Computed values

Q: What does PBE give for S3 Se1 Te2 Zn6 (P31m, trigonal)?
A: The m<sub>e</sub>* is 0.13 m_0.

Task: estimate the LDA result for B2NSb (P3m1) (at 2 GPa).
Answer: volume 12.0 Å^3/atom

Task: estimate the RPBE result for As1 Ga2 In2 N3 (Pm, monoclinic) (uniaxial strain ∥ [100]: +1.5%).
Answer: calculated energy gap 0.00 eV

Q: What does r²SCAN give for Ni1 Si8 Ti7 (Pm, monoclinic)?
A: The volume is 14.4 Å^3/atom.

Q: What does PBEsol give for Li2SrNb2O7 (I4/mmm) (-1.5% biaxial strain in the (001) plane)?
A: The (001) out-of-plane strain is 2.164 %.

Q: What does PBEsol give for hexagonal close-packed iridium?
A: The bulk modulus K is 388 GPa.
As measured, Ir (Fm-3m) has a bulk modulus of 358 GPa (298 K).

Q: What does r²SCAN give for O6 Ru1 Sr2 Zr1 (I4/m, tetragonal) (+3% isotropic strain within the (001) plane)?
A: The a is 5.837 Å, the cell length c is 7.977 Å, the ρ is 5.664 g/cm3, the mean nearest-neighbour distance is 2.145 Å, the d<sub>min</sub>(Ru–first shell) is 1.943 Å and the maximum distance from Ru to its first-shell neighbors is 2.037 Å.

Task: estimate the r²SCAN result for diopside (calcium magnesium metasilicate) (C2/c, monoclinic) (-1% isotropic strain within the (001) plane).
Answer: m<sub>e</sub>* 0.45 m_0

Task: estimate the LDA result for hexagonal hafnium diboride.
Answer: DOS near E<sub>F</sub> (about ±0.2 eV) 0.097 states/eV per atom

Q: What does PBE give for SiSe<sub>2</sub> (silicon diselenide) (P4<sub>2</sub>/mnm, tetragonal)?
A: The volume is 22.2 Å^3/atom.
Experimentally, SiSe2 (Ibam) has a volume of 28.25 Å³/atom (diffraction).

Q: What does r²SCAN give for ordered Ga<sub>0.5</sub>Al<sub>0.5</sub>P (P3m1, trigonal) (uniaxial strain ∥ [0001]: +0.8%)?
A: The volume is 20.5 Å^3/atom.

Q: What does Stillinger-Weber (force field) give for cubic cadmium sulfide (F-43m, cubic) (uniaxial strain ∥ [111]: +0.75%) (remark: without LO-TO splitting)?
A: The highest phonon wavenumber at q = 0 (without LO–TO splitting) is 382 cm⁻¹.
In experiments on CdS (F-43m), the highest zone-centre phonon is 246 cm⁻¹ (film, 4.1 nm, 100 K, in situ resonant Raman).

Task: estimate the PBE result for ordered AlSb<sub>0.25</sub>As<sub>0.75</sub> (P-43m, cubic).
Answer: volume 25.1 Å^3/atom

Q: What does r²SCAN give for defect chalcopyrite cadmium indium telluride (uniaxial strain ∥ [001]: +1.6%)?
A: The calculated direct band gap is 1.318 eV.
Experiment gives unstrained CdIn2Te4 (I-4) a smallest direct gap of 1.25 eV.

Q: What does SevenNet-0 (machine-learned potential) give for ZnTe (zinc telluride) (F-43m, cubic) ((001) plane strained biaxially by +2%, remaining dimensions unchanged)?
A: The E(ε) − E(0) is 6.515 meV per atom and the average in-plane stress (tensile positive) is 1.695 GPa.

Q: What does PBE+U give for F4 Ni1 O4 V3 (Ama2, orthorhombic)?
A: The E<sub>f</sub> is -2.60 eV per atom.

Q: What does PBEsol give for Pb1 S1 Sn1 Te1 (R3m, rhombohedral) (+1.2% isotropic strain within the (0001) plane)?
A: The a is 4.362 Å, the cell length c is 20.76 Å, the ρ is 7.072 g/cm3, the mean nearest-neighbour distance is 2.988 Å, the d<sub>min</sub>(Pb–first shell) is 2.986 Å and the maximum distance from Pb to its first-shell neighbors is 3.203 Å.

Task: estimate the optB88-vdW result for HfTe<sub>2</sub> (hafnium ditelluride) (P-3m1, trigonal).
Answer: bulk modulus K 26 GPa

Task: estimate the PBE result for Mo1 Se2 Te2 W1 (P3m1, trigonal) (remark: doubtful: it includes the strain energy of another functional's geometry).
Answer: E<sub>f</sub> -0.32 eV per atom

Task: estimate the PBE result for Cd1 Se1 Te1 Zn1 (Pm, monoclinic).
Answer: E − E(Pmm2 ordering) 4.488 meV per atom

Task: estimate the PBEsol result for Ge2 Pd2 Ru3 Si3 (Cmmm, orthorhombic).
Answer: volume 13.4 Å^3/atom

Q: What does r²SCAN give for Li2PNO2 (Cmc21) (+3% biaxial strain in the (010) plane, other dimensions held)?
A: The lowest optical-branch frequency at the BZ center (negative for an imaginary mode) is 192.7 cm⁻¹, the one-third of the trace of the high-frequency dielectric tensor is 2.819 and the direction-averaged n(0) is 1.679.

Task: estimate the WC result for face-centered cubic cobalt.
Answer: DOS near E<sub>F</sub> (about ±0.2 eV) 1.121 states/eV per atom, mean Fermi speed 3.881 10⁵ m/s, spin polarization near the Fermi level -73.27 % and largest on-site spin moment 1.731 Bohr magnetons
In the lab, Co (cubic close-packed (fcc), nanocrystalline, Fm-3m) shows an ordered moment of 1.8 μB (film, 21.6 nm, for Co, 300 K, SQUID magnetometry).

Q: What does HSE06@PBE give for Sr3HfZr2O9 (P4/mmm) (+1% uniaxial strain along [001])?
A: The calculated energy gap is 5.24 eV.

Q: What does PBE+D3(BJ) give for GeS<sub>2</sub> (germanium disulfide) (P4<sub>2</sub>/nmc, tetragonal)?
A: The volume is 21.9 Å^3/atom.
When GeS2 (I-42d) is measured, the volume is 22.88 Å³/atom (diffraction).

Q: What does r²SCAN give for O4 Rb4 Sn1 (P-1, triclinic) (remark: doubtful: it includes the strain energy of another functional's geometry)?
A: The E<sub>f</sub> is -1.62 eV per atom.

Q: What does PBEsol give for PrN (Fm-3m)?
A: The magnetic moment per atom is 0.92 μB/atom.

Q: What does r²SCAN give for an atomically thin sheet of ordered AlSe<sub>0.5</sub>S<sub>0.5</sub> (biaxial strain ε<sub>∥</sub> = +0.75%)?
A: The electron affinity (EA) is 3.90 eV.

Task: estimate the r²SCAN result for ordered W<sub>0.5</sub>Mo<sub>0.5</sub>O<sub>3</sub> (P4/mmm, tetragonal).
Answer: calculated energy gap 0.18 eV

Q: What does PBEsol give for calcite-type strontium carbonate (uniaxial [1-100] strain of +3%, laterally clamped)?
A: The E(ε) − E(0) is 4.116 meV per atom and the axial stress under uniaxial loading (tensile positive) is 3.402 GPa.

Task: estimate the r²SCAN result for Si4 Ta2 Ti1 V1 (Pmm2, orthorhombic) (shear strain of +2.25% between the [010] and [001] directions).
Answer: DOS near E<sub>F</sub> (about ±0.2 eV) 0.417 states/eV per atom, E(ε) − E(0) 3.100 meV per atom and τ 2.923 GPa

Task: estimate the r²SCAN result for rutile titanium dioxide (P4<sub>2</sub>/mnm, tetragonal) (-1% isotropic strain within the (001) plane) (remark: doubtful: two programs disagree under PBEsol).
Answer: static relative permittivity 294.6
In experiments on unstrained TiO2 (rutile, P42/mnm), the static permittivity is 100 (static).